First-principles data

Task: estimate the MS2 result for BaSrHf2O6 in Imm2 (+3.38% shear strain between [100] and [010]).
Answer: mean electron effective mass 0.56 m_e

Q: What does PBE+D3(BJ) give for IrTe2 in P-3m1 (+2% biaxial strain in the (0001) plane)?
A: The lattice constant a is 4.017 Å, the lattice constant c is 5.186 Å, the density is 10.25 g/cm³, the mean distance to the nearest neighbour is 2.672 Å, the shortest distance from Te to its first shell of neighbours is 2.672 Å and the longest distance from Te to its first shell of neighbours is 2.672 Å.
In the lab, unstrained IrTe2 (P-3m1) shows a = 3.94, c = 5.406 Å (single crystal, 300 K, single-crystal X-ray diffraction) and a density of 10.3 g/cm³ (X-ray density).

Task: estimate the SevenNet-l3i5 (machine-learned potential) result for Au2CuGe3 in P-3m1.
Answer: volume 18.7 Å³/atom

Q: What does PBEsol give for Ti (titanium) in P6/mmm?
A: The density is 4.826 g/cm³, the mean distance to the nearest neighbour is 2.671 Å, the lattice constant a is 4.514 Å, the lattice constant c is 2.800 Å and the shortest distance from Ti to another atom is 2.606 Å.
Measurements on it find a = 4.625, c = 2.813 Å (ω, hP2, metastable, decompressed). Measurements on Ti (α, hexagonal close-packed, P63/mmc) find a density of 4.51 g/cm³ (298 K).

Q: What does PBEsol give for AuNiAl4 in Cccm (remark: doubtful: the average over energy may be far from the value at the Fermi level itself, and can even change the other way)?
A: The density of states within about 0.4 eV of the Fermi level is 0.395 states/eV per atom.

Task: estimate the PET-OMat-S (machine-learned potential) result for RuCoNiSi6 in I4mm.
Answer: volume 13.8 Å³/atom

Q: What does PBE give for Sn2Si2CGe3 in R3m (remark: doubtful: it includes the strain energy of another functional's geometry)?
A: The formation energy is 0.34 eV/atom.

Task: estimate the PBEsol result for Te2V2O9 in Fdd2.
Answer: mean electron effective mass 8.62 m_e